Calculated properties

ordered Ga0.5Al0.5P (P3m1) was studied in PBEsol, where its static dielectric constant equals 11.5.
CaSnO2 (R3m) was studied in PBE, where its static dielectric constant equals 16.3.
Measurements on CuI (F-43m) find a static permittivity of 6.5 (experimental value quoted from Hanson et al.). wurtzite cuprous iodide was studied in PBE (remark: doubtful), where its static dielectric constant equals 7.7.
Within PBEsol, HfSn3O8 (Pmmm) is found to have a static dielectric constant of 14.6.
Experimentally, unstrained PbTiO3 (P4mm) has a static permittivity of 203 (eps33, constant stress, poled). Within PBE, tetragonal PbTiO3 (P4mm) (+0.8% uniaxial strain along [001]) is found to have a static dielectric constant of 32.0.
In experiments on unstrained TiO2 (anatase, I41/amd), the static permittivity is 31. Within PBEsol, anatase TiO2 (I41/amd) (+1.5% biaxial strain in the (001) plane) (remark: doubtful) is found to have a static dielectric constant of 69.7.
In the lab, MgS (rock salt, Fm-3m) shows a static permittivity of 11. Within r2SCAN+D3(BJ), magnesium sulphide (MgS) (P6_3mc) is found to have a static dielectric constant of 6.2.
WMoS2Se2 (P-6m2) was studied in PBE+D3(BJ) (remark: doubtful), where its static dielectric constant equals 13.5.
Within PBEsol, HfSnGe2O8 (Cmmm) is found to have a static dielectric constant of 16.4.
Measurements on AlLuO3 (orthorhombic, Pnma) find a static permittivity of 12 (film, accumulation capacitance). AlLuO3 (P3m1) was studied in PBE, where its static dielectric constant equals 10.7.
In experiments on unstrained Ba0.5Sr0.5TiO3 (alloy, Pm-3m), the static permittivity is 1164 (dielectric measurement at 1 kHz). Within r²SCAN, BST 50/50 (BaSrTi2O6) (Cm) (+3% biaxial strain in the (001) plane) is found to have a static dielectric constant of 42.8.
Experiment gives unstrained SiC (phase not stated) a static permittivity of 10.2 (at low temperatures). Within PBEsol, SiC (P3m1) (+2.4% biaxial strain in the (10-10) plane, other dimensions held) is found to have a static dielectric constant of 10.8.